[DFT (PBEsol)] niobium arsenide (100) (space group No. 109), thickness t = 8.6 Å: mean distance to the nearest neighbour = 2.555 Å, distance between the film's outermost nuclei = 6.953 Å, shortest distance between two atoms = 2.441 Å
[MACE-MPA-0 (machine-learned potential)] Bi2TaSbO8 (space group Immm): formation energy = -1.87 eV/atom
[DFT-LDA] inverse perovskite Sc3InC: density of states within about 0.4 eV of the Fermi level = 0.305 states/eV per atom
[HSE06 hybrid DFT] Cl8 Li4 Mn1 Na2 (space group No. 139): net magnetic moment = 0.33 μB/atom
[DFT (PBE)] clinopyroxene MgGeO3 (space group C2/c), Li substituting for Mg (site 1 of 2), 12.5% Li: lattice constant a = 9.681 Å, lattice constant b = 9.137 Å, lattice constant c = 5.208 Å, mean distance from the doped site to its 6 nearest neighbours = 2.144 Å, change in volume per atom = -0.062 %
[r²SCAN+rVV10] β-gallium(II) sulfide, neutral Ga on the S site, 32 atoms per supercell (remark: doubtful: the moment doesn't fit the electron count, so bands are partly filled on this k-mesh): net spin moment of the cell = 0.667 μB, largest spin moment on one atom = 0.094 μB
[HSEsol] marcasite-type iron diselenide (010), thickness t = 8.7 Å (remark: doubtful): ionization energy = 5.58 eV
[DFT-LDA] zirconium(IV) sulfide (space group No. 186), isolated sheet, layer number N = 1: calculated smallest direct gap = 1.563 eV
[rVV10] rhombohedral molybdenum diselenide, neutral Mo monovacancy, 36 atoms per supercell (remark: doubtful: the moment doesn't fit the electron count, so bands are partly filled on this k-mesh): net spin moment of the cell = 2.109 μB, largest spin moment on one atom = 0.136 μB
[DFT (PBE)] silver chromium diselenide (11-20) (space group No. 160), thickness t = 7.5 Å: mean distance to the nearest neighbour = 2.479 Å, distance between the film's outermost nuclei = 5.998 Å, shortest distance between two atoms = 2.413 Å
[MACE-MPA-0 (machine-learned potential)] ScLuO3 (space group C2/m): volume = 12.3 Å³/atom
[PBEsol+D3(BJ)] tetragonal germanium(IV) sulfide (110) (space group No. 122), thickness t = 9.8 Å (remark: doubtful: it includes the strain energy of another functional's geometry): surface energy = 0.79 J/m2
[DFT (PBEsol)] B1 sodium hydride (110), thickness t = 8.5 Å: ionization energy = 3.99 eV
[PET-OMat-S (machine-learned potential)] Be3CdS3Se (space group R3m), (11-20) surface, 3.6 Å film: surface energy = 0.13 J/m2
[PBE+D3(BJ)] Lu1 Nb1 Se4 (space group No. 187), -1% biaxial strain in the (0001) plane: lattice constant a = 3.492 Å, lattice constant c = 13.04 Å
[DFT (PBEsol)] Ti2SnGeO8 (space group Immm): formation energy = -2.44 eV/atom
[PET-MAD-S 1.6 (machine-learned potential)] Al1 As2 B1 (110) (space group No. 12), thickness t = 10.5 Å: surface energy = 0.97 J/m2
[PET-OMat-S (machine-learned potential)] Ga5AlAs5Sb (space group P3m1): formation energy = -0.30 eV/atom
[MACE-MPA-0+D3(BJ) (machine-learned potential)] Ge2 La1 O8 Ta1 (space group No. 119): volume = 12.8 Å³/atom
[DFT-LDA] Ag2 Mg1 (110) (space group No. 12), thickness t = 5.9 Å (remark: doubtful): density of states within about 0.2 eV of the Fermi level = 0.363 states/eV per atom
[DFT (PBE)] AuSn2 (space group Pbca) (remark: doubtful: it includes the strain energy of another functional's geometry): formation energy = -0.10 eV/atom; vs measured: formation enthalpy -42.5 kJ/mol (by solution calorimetry)
[DFT (PBEsol)] ordered Hf0.5Ti0.5O2 (space group No. 31): volume = 18.7 Å³/atom
[DFT (PBEsol)] C1 N1 Ti2 (10-10) (space group No. 166), thickness t = 4.4 Å (remark: doubtful: it includes the strain energy of another functional's geometry): surface energy = 4.07 J/m2
[r2SCAN meta-GGA] MnP-type nickel monosilicide (001) (space group No. 62), thickness t = 8.5 Å: density of states within about 0.2 eV of the Fermi level = 0.488 states/eV per atom